Crystal	Symmetry	Case	Functional	Bulk elastic modulus [GPa]	observed
ZnO	R-3m	on the lattice of NiO	PBEsol	301	unstrained ZnO (hexagonal, P63mc): bulk modulus 143 GPa (293 K, polycrystal average from single-crystal data)
MnSe	Cmc21	-	r2SCAN	52	-
Mg2GeSiO6	R3	-	SevenNet-0 (machine-learned potential)	176	-
B2 MgLa	-	-	r2SCAN	35	-
BaTiO2S	Pm	-	PBE	54	-
WO	Pm$\bar{3}$m	-	PBEsol	330	-
GeSi$_2$	P3m1	cell parameters taken from SnSi$_2$	CHGNet 0.3.0 (machine-learned potential)	65	-
Lu$_3$In$_2$N$_5$	C2/m	-	SevenNet-l3i5 (machine-learned potential)	174	-
CsTlBr$_3$	Pm$\bar{3}$m	-	PBE	18	-
Ga$_3$PAsSb	Imm2	-	PET-OMAD-S+D3(BJ) (machine-learned potential)	68	-
ScAlO3	C2/m	-	SevenNet-0+D3(BJ) (machine-learned potential)	150	ScAlO3 (Pnma): bulk modulus 218 GPa (isothermal equation of state from diffraction to 5.2 GPa)
CuSnO$_2$	I4mm	-	MACE-MPA-0 (machine-learned potential)	105	-
zincblende AlP	-	-	LDA	90	bulk modulus 95 GPa
Ta$_2$Br	C2/m	-	SevenNet-l3i5 (machine-learned potential)	142	-
ordered AlAs$_{0.5}$Sb$_{0.5}$	P3m1	cell parameters taken from Ga$_2$AsSb	PET-OMat-S+D3(BJ) (machine-learned potential)	61	-
Pb$_2$SnSSe$_2$	Immm	-	PET-OMat-S (machine-learned potential)	48	-